At the GGA-PBEsol level, ordered K2Se0.25S0.75 (No. 221) shows a v_t (polycrystal) of 2.196 km/s and a Debye characteristic temperature from elastic data of 226.3 K.

According to LDA, InBNP (No. 160) has a heat of formation of -0.3 eV atom⁻¹.

At the r²SCAN level, ordered In0.25Al0.75As (No. 215) shows a directionally averaged hole effective mass (harmonic mean) of 0.249 mₑ.

According to PET-OMAD-S (machine-learned potential), ordered Ga0.5Al0.5Sb (No. 160) (remark: without LO-TO splitting) has a top zone-centre optical mode of 315 cm⁻¹.

According to GGA-PBEsol, NaCl-type magnesium selenide has a shear modulus (VRH average) of 44.37 GPa, a modulus of elasticity (Hill average) of 108.5 GPa, a single-crystal elastic constant C11 of 127.3 GPa, a single-crystal elastic constant C12 of 33.97 GPa and a single-crystal elastic constant C44 of 42.92 GPa.

According to PET-OMat-S (machine-learned potential), ordered Al0.5Ga0.5P (No. 160) has a heat of formation of -0.5 eV atom⁻¹.

According to GGA-PBE, AlNbN2 (No. 156) (remark: doubtful: it includes the strain energy of another functional's geometry) has a heat of formation of -0.9 eV atom⁻¹.

At the optB88-vdW level, InNaS2 (No. 166) shows a mean atomic volume of 22 A^3/atom. In experiments on it, the volume is 20.76 Å³/atom (diffraction).

According to GGA-PBE, Ag2Sc (No. 139) has a mean atomic volume of 19 A^3/atom.

According to LDA, L21 SnNi2Ti has a heat of formation of -0.5 eV atom⁻¹. Experiment gives it a formation enthalpy of -187 kJ/mol, or -0.485 eV/atom (298 K, direct reaction calorimetry).

According to GGA-PBEsol, c-boron monoarsenide (-1.2% equibiaxial strain in (111)) (remark: without LO-TO splitting) has a top zone-centre optical mode of 714 cm⁻¹. Experimentally, unstrained BAs (zinc blende, F-43m) has a highest zone-centre phonon of 698 cm⁻¹ (single crystal, 294 K, Raman spectroscopy).

At the LDA level, SnPt2Y (No. 225) (remark: without LO-TO splitting) shows a top zone-centre optical mode of 179 cm⁻¹.

According to GGA-PBEsol, Ag4Sc (No. 87) has a mean atomic volume of 17 A^3/atom. When it is measured, the volume is 17.58 Å³/atom (diffraction).

According to GGA-PBEsol, tetragonal zinc(II) fluoride has a computed electronic band gap of 3.4 eV. Measurements on ZnF2 (P42/mnm) find a band gap of 7.0 eV.

According to PET-OMAD-S (machine-learned potential), AuLuGe (No. 186) (+4.5% equibiaxial strain in (0001), other strain components zero) has a ΔE vs. the undeformed cell of 59.93 meV/atom and a mean in-plane stress σ_∥ (positive = tensile) of 9.671 GPa.

At the GGA-PBE level, AuIn2 (Fm-3m) shows a mean atomic volume of 25 A^3/atom. Measurements on it find a volume of 22.91 Å³/atom (diffraction).

According to LDA, GaB2N2P (P3m1) (on the lattice of AlB2N2P) has a computed E_g (direct) of 1.474 eV.

At the SevenNet-0 (machine-learned potential) level, ZnHg2S3 (No. 156) shows a mean atomic volume of 25 A^3/atom.

At the GGA-PBE level, D022 vanadium trialuminide (-2.4% [110] uniaxial strain, lateral dimensions fixed) (remark: doubtful) shows an average DOS within approximately ±0.2 eV of the Fermi level of 0.190 states/eV per atom.

At the r²SCAN level, NaN3 (R-3m) (started as R-3m) shows a mean atomic volume of 14 A^3/atom.

According to MS2, Zn3CaO4 (No. 215) (remark: doubtful: it includes the strain energy of another functional's geometry) has a heat of formation of -1.7 eV atom⁻¹.

At the GGA-PBEsol level, strontium diiodide (No. 225) shows a lowest zone-center optical phonon frequency (negative if imaginary) of 83.28 cm⁻¹.

At the RPBE level, Ni2TiB (No. 225) shows an average DOS within approximately ±0.2 eV of the Fermi level of 0.756 states/eV per atom and a Fermi velocity averaged over the Fermi surface of 2.488 10⁵ m/s.

At the GGA-PBEsol level, CuLiO2 (No. 12) shows a mean distance d_avg of the 6 nearest atoms from the Li site of 2.115 Å.

At the WC level, Al6WTa (No. 65) shows a computed electronic band gap of 0.0 eV.

At the GW (G0W0@PBE) level, sphalerite zinc monoselenide (-1.6% equibiaxial strain in (001)) shows a computed electronic band gap of 2.4 eV. Measurements on ZnSe (F-43m) find a band gap of 2.7 eV (p-type).

At the SevenNet-l3i5 (machine-learned potential) level, SiGe (P-6m2) shows a heat of formation of 0.0 eV atom⁻¹.

According to rev-vdW-DF2, RuCuAg2 (No. 156) (lattice fixed to that of Ag2CuAl) (remark: doubtful) has a maximum site-projected spin moment of 0.605 μ_B.

At the PET-OMAD-S (machine-learned potential) level, Pb3Mg8Ge (No. 221) shows a B_0 of 35 GPa.

At the PBE+D3 level, zinc-blende aluminium arsenide (P = 4 GPa) shows a directionally averaged hole effective mass (harmonic mean) of 0.254 mₑ.

At the bond-order (force field) level, cubic cadmium(II) telluride (+1.5% equibiaxial strain in (001), other strain components zero) shows a ΔE vs. the undeformed cell of 3.784 meV/atom and a mean in-plane stress σ_∥ (positive = tensile) of 1.151 GPa.

At the PET-OMat-S (machine-learned potential) level, hcp scandium (No. 194) shows a mean atomic volume of 25 A^3/atom. Experimentally, Sc (P63/mmc) has a volume of 24.81 Å³/atom (diffraction).